Formula & Space group & System & observed & Functional & Remark & Result \\
\hline
Hg2Mo2O7 & P-1 & Ta substituting for Mo (site 1 of 2), 1 in 8 & - & r2SCAN meta-GGA & - & lattice constant a 7.100 Å; lattice constant b 7.181 Å; lattice constant c 8.224 Å; mean distance from the doped site to its 4 nearest neighbours 1.911 Å; change in volume per atom -1.265 % \\
ordered In$_{0.2}$Ga$_{0.2}$Al$_{0.6}$Sb & R3m, no. 160 & As$_{\mathrm{Sb}}$ (site 3 of 5), 1 in every 20 substituted & - & r2SCAN meta-GGA & - & lattice constant a 4.398 Å; lattice constant c 53.87 Å; mean distance from the doped site to its 4 nearest neighbours 2.545 Å; change in volume per atom -1.202 % \\
KCuBi2S4 & P21 & Ag substituting for K, 1 in 4 & - & r2SCAN meta-GGA & - & lattice constant a 4.028 Å; lattice constant b 14.30 Å; lattice constant c 7.142 Å; mean distance from the doped site to its 8 nearest neighbours 3.125 Å; change in volume per atom -0.697 % \\
In2Al3P5 & Cm & - & - & r2SCAN meta-GGA & - & lattice constant a 13.20 Å; lattice constant b 3.985 Å; lattice constant c 9.773 Å \\
Al$_{4}$O$_{7}$Sn & Pmn2$_{1}$, no. 31 & Bi$_{\mathrm{Sn}}$, 1 in every 4 substituted & - & HSE06 hybrid DFT & - & lattice constant a 12.64 Å; lattice constant b 5.197 Å; lattice constant c 4.997 Å; mean distance from the doped site to its 3 nearest neighbours 2.409 Å; change in volume per atom -0.415 % \\
Rh$_{9}$W$_{2}$Zn & P4/mmm, no. 123 & Pd$_{\mathrm{Rh}}$ (site 4 of 4), 5.56% Pd substitution & - & r2SCAN meta-GGA & - & lattice constant a 3.828 Å; lattice constant c 11.48 Å; mean distance from the doped site to its 12 nearest neighbours 2.712 Å; change in volume per atom 0.261 % \\
Co$_{3}$Fe$_{2}$ & P$\bar{6}$m2, no. 187 & Ru$_{\mathrm{Fe}}$ (site 1 of 2), 6.25% Ru substitution & - & GGA-PBEsol & doubtful & lattice constant a 2.454 Å; lattice constant c 19.65 Å; mean distance from the doped site to its 12 nearest neighbours 2.449 Å; change in volume per atom 0.705 % \\
Pt$_{2}$Se$_{10}$Sn$_{2}$Ti & P3m1, no. 156 & - & - & r2SCAN+rVV10 & - & lattice constant a 3.738 Å; lattice constant c 28.98 Å \\
Tl2CuCl2Br2 & I4/mmm & - & - & GGA-PBEsol & - & lattice constant a 4.793 Å; lattice constant c 15.86 Å; density 6.410 g/cm³; mean distance to the nearest neighbour 2.666 Å; mean distance from Tl to its 9 nearest neighbours 3.313 Å \\
Au$_{3}$BaIn$_{3}$ & Pmmn, no. 59 & - & - & r2SCAN meta-GGA & - & lattice constant a 4.661 Å; lattice constant b 7.875 Å; lattice constant c 9.259 Å; density 10.48 g/cm³; mean distance to the nearest neighbour 2.893 Å; mean distance from In to its 7 nearest neighbours 2.974 Å \\
PtTe & P6$_{3}$/mmc, no. 194 & - & a = 4.14, c = 5.46 Å (NiAs type (B8)) & r2SCAN meta-GGA & - & lattice constant a 4.241 Å; lattice constant c 5.617 Å \\
La2RhIn8 & P4/mmm & - & a = 4.691, c = 12.3 Å (powder X-ray diffraction of In-flux-grown crystals) & GGA-PBEsol & - & lattice constant a 4.674 Å; lattice constant c 12.29 Å \\